Calculated properties

## Sc2SnSiSe6 (C2/c)
r²SCAN+rVV10 results
formation energy: -1.2 eV per atom

## Cu8Cr4Ge7O24 (P2/m)
HSE06 results
volume: 10 Å³ per atom

## NiScAlS4 (P4_122)
r²SCAN+rVV10 results
volume: 19 Å³ per atom

## PtTi2Te4 (P2_1/m)
r²SCAN+rVV10 results
formation energy: -0.7 eV per atom

## Sc4Pt4BiSb3 (P-43m), (221) surface
r2SCAN results
remark: may be polar
surface energy: 1.4 J/m²

## ThMg2CrC2N2 (P63/mmc)
PBEsol results
volume: 12 Å³ per atom

## ZrO2(CO2) (C2)
r²SCAN+rVV10 results
volume: 13 Å³ per atom

## LiIn4As3 (R-3m)
r²SCAN+rVV10 results
shear modulus: 18 GPa
Young's modulus: 47 GPa

## Ba2GaSe3 (C2/c)
r2SCAN results
formation energy: -1.8 eV per atom

## BaBiCuF7 (P2_1/c)
r2SCAN results
formation energy: -2.9 eV per atom

## Y3InN4 (R-3m)
r2SCAN results
formation energy: -1.5 eV per atom

## Cu2Sb (P4/nmm)
r²SCAN+rVV10 results
volume: 16 Å³ per atom
experimental value: volume 16.28 Å³/atom (diffraction)

## Cr3Co27Pt10 (P-6m2)
r2SCAN results
formation energy: -0.1 eV per atom

## CaBi2SiO6 (P2_1/c)
r²SCAN+rVV10 results
formation energy: -2.3 eV per atom

## Ti3BC2 (Cmcm), (131) surface
r2SCAN results
surface energy: 2.4 J/m²

## BeB2N2 (R-3m)
r2SCAN results
formation energy: -0.6 eV per atom

## BaCu2O3 (Pnma)
r²SCAN+U results
calculated band gap: 1.5 eV

## TiVN2 (Fd-3m), double counting: following, bands: r2scan, kelvin: 600
r²SCAN+DMFT at 600 K results
magnetic ions' share of the states at the poorer edge of the gap by DMFT, taken as 0 if there is no gap or a wide band sets it: 0.00 %

## CuCo3O4 (C2)
r²SCAN+U results
magnetic moment: 0.0 μB per atom

## AsF (P1)
r²SCAN+rVV10 results
volume: 19 Å³ per atom

## VNi3P3 (Pbam)
PBEsol results
volume: 12 Å³ per atom

## NiCr2O4 (Imma)
r²SCAN+U results
formation energy: -2.0 eV per atom
experimental value: NiCr2O4 (phase not stated): formation enthalpy -1392 kJ/mol, or -2.0617 eV/atom (298 K)

## CuFeHf2O6 (Pc)
r²SCAN+U results
calculated least direct gap: 0.47 eV

## VMo2Cr (P-3m1)
r2SCAN results
largest atomic moment: 1.47 μB
magnetisation: 0.06 T
size of the spin polarisation at Fermi level: 17 %

## Ni6Ir (C2/c)
r2SCAN results
volume: 11 Å³ per atom

## Na2Mg(CO3)2 (R-3)
HSE06 results
calculated band gap: 6.6 eV

## Y2Fe3CoSi4 (P4/nmm)
r2SCAN results
calculated band gap: 0.0 eV

## W4ON5 (Cm)
HSE06 results
formation energy: -0.6 eV per atom

## Ca2CoPd2Si (C2/m)
PBEsol results
volume: 17 Å³ per atom

## Cu2C (P2_1/m)
r2SCAN results
volume: 12 Å³ per atom

## TiTaMn4 (P6_3mc)
PBEsol results
volume: 12 Å³ per atom

## CoGaAl2 (Cm), no spin
r2SCAN results
formation energy: -0.3 eV per atom